Simulation summary

formula  symmetry  system  method  remark  result  lab value
hexagonal ReB2  -  B-site P (P_B), dopant: P, 6.25%  AM05  -  N(E) within ~0.4 eV of E_F 0.163 states/eV per atom  -
ScInN2 (100)  C2/m, monoclinic  film 9.7 angstroms in thickness  PBEsol  -  vacuum work function 4.0 eV  -
rock-salt HfN  Fm-3m  C substituting for N, 1 in 16  PBE  -  N(E) within ~0.4 eV of E_F 0.296 states/eV per atom  -
Ga2GeSiO7  Cm  (010) surface, 4.1 Å film  PBE  -  CBM depth below vacuum 5.5 eV  -
HfZrCN (110)  P4/mmm, tetragonal  film 4.6 angstroms in thickness  PBEsol  -  vacuum work function 2.6 eV  -
Pb2HfTiO6  R3m, rhombohedral  Pb-site Ag (Ag_Pb) (site 2 of 2), dopant: Ag, 25%  PBE  -  M_tot per cell 0.999 Bohr magnetons; maximum local spin moment 0.333 Bohr magnetons  -
Pt2SSe2Te  Pm, monoclinic  -  optB88-vdW  doubtful: it relaxed to a cell whose proportions differ from the given one's by over 8%  bulk modulus 50 GPa  -
γ-HMnO2  -  -  PBE+U  -  maximum local spin moment 3.833 Bohr magnetons  -
Sn3Ge  P-4m2, tetragonal  -  PBE  -  N(E) within ~0.4 eV of E_F 0.121 states/eV per atom; ΔH_mix from the Fd-3m end members Ge and Sn 34.48 meV per atom  -
Sn2SiGe3  P3m1, trigonal  -  PBEsol  -  volume 26 Å3/atom  -
NiSi2  Fm-3m, cubic  -  PBEsol  -  N(E) within ~0.2 eV of E_F 0.293 states/eV per atom; average band velocity magnitude at E_F 6.608 10⁵ m/s  -
Ti3CN2  C2/m, monoclinic  -  r2SCAN  -  N(E) within ~0.4 eV of E_F 0.343 states/eV per atom  -
willemite-II Si3N4  I-43d, cubic  neutral vacant N site (Va_N), 28-atom supercell, Si-rich conditions  r2SCAN  doubtful: it includes the strain energy of another functional's geometry  formation energy E_f 3.9 eV  -
Mo2SeS2Te  -  two-dimensional crystal  PBE  -  theoretical band-gap energy 1.3 eV  -
AgHgAsS3  Cc, monoclinic  -  HSE06+D3(BJ)  -  theoretical largest E_g near the Fermi energy 2.083 eV; theoretical energy gap between occupied and unoccupied states 2.083 eV  optical gap 1.9 eV (at an unstated temperature)
TaNbCN  P3m1, trigonal  N-site O (O_N), dopant: O, 11.1%  r2SCAN  -  N(E) within ~0.4 eV of E_F 0.464 states/eV per atom  -
Sn2GeSi  R3m, rhombohedral  -  PET-OMat-S (machine-learned potential)  -  isotropic shear modulus μ (Hill approximation) 31.00 GPa; VRH Young's modulus 76.55 GPa; elastic stiffness c11 94.64 GPa; elastic stiffness c12 28.40 GPa; elastic stiffness c13 21.46 GPa; elastic stiffness c33 100.6 GPa  -
Au2PbP2  Cmcm, orthorhombic  neutral vacant Pb site (Va_Pb), 30-site supercell, all Δμ = 0 relative to the elemental phases  PBE  -  formation energy E_f 0.5 eV  -
HfNi2Si2  I4/mmm, tetragonal  -  SevenNet-0 (machine-learned potential)  -  volume 14 Å3/atom  -
WSeTe  P6_3mc, hexagonal  neutral Te on the Se site (Te_Se), 24-site supercell, all Δμ = 0 relative to the elemental phases  LAK  doubtful: it includes the strain energy of another functional's geometry  formation energy E_f 1.0 eV  -
BaMgGe (100)  P4/nmm, tetragonal  film 4.6 angstroms in thickness  PBE  -  CBM depth below vacuum 1.8 eV  -
Al4BSb5  Imm2, orthorhombic  -  LDA  doubtful: it includes the strain energy of another functional's geometry  heat of formation 0.0 eV per atom  -
In6Al (100)  C2/m, monoclinic  film 5.8 angstroms in thickness  PBE  -  E_surf 0.3 J/m2  -
TiNi2AuZn2  P4mm  -  r2SCAN  -  N(E) within ~0.4 eV of E_F 0.636 states/eV per atom; spin polarization around the Fermi energy 14.70 %  -
TiTaSi2 (100)  Immm, orthorhombic  film 5.4 angstroms in thickness  PBE  -  avg. NN distance r_NN 2.583 Å; slab thickness between the outermost nuclei 3.709 Å; shortest nearest-neighbor distance 2.549 Å  -
AuSn2 (111)  Fm-3m, cubic  film 7.7 angstroms in thickness  revPBE  -  N(E) within ~0.2 eV of E_F 0.475 states/eV per atom  -
CrBO3  R-3c, rhombohedral  Cr-site Fe (Fe_Cr), 1 of 8 replaced  PBEsol  -  M_tot per cell 22 Bohr magnetons; maximum local spin moment 2.409 Bohr magnetons  -
WS2  -  neutral S-on-W antisite in a sheet, 36-atom cell  PBEsol  -  theoretical largest E_g near the Fermi energy 0.608 eV; theoretical energy gap between occupied and unoccupied states 0.458 eV  -
cubic BaF2  Fm-3m  Y substituting for Ba, 1 in 8  LDA  doubtful: it includes the strain energy of another functional's geometry  ΔE_sub 1.3 eV  -
SbBN2  P-3m1, trigonal  N-site S (S_N) (next to 3 B), 1 of 16 replaced  LDA  doubtful: the moment doesn't fit the electron count, so bands are partly filled on this k-mesh  theoretical largest E_g near the Fermi energy 1.033 eV; theoretical energy gap between occupied and unoccupied states 0.000 eV  -
AlB2-type ScB2  -  -  r2SCAN  -  a-axis lattice constant 3.144 Å; unit-cell edge length c 3.538 Å; ρ 3.649 g cm⁻³; avg. NN distance r_NN 2.055 Å; avg. distance from Sc to its 12 NNs 2.535 Å  a = 3.142, c = 3.508 Å (single crystal, 213 K, single-crystal X-ray diffraction), density 3.67 g/cm³ (hexagonal)
Li2AgPd (110)  Fm-3m, cubic  film 4.2 angstroms in thickness  PBE  doubtful: it includes the strain energy of another functional's geometry  E_surf 0.8 J/m2  -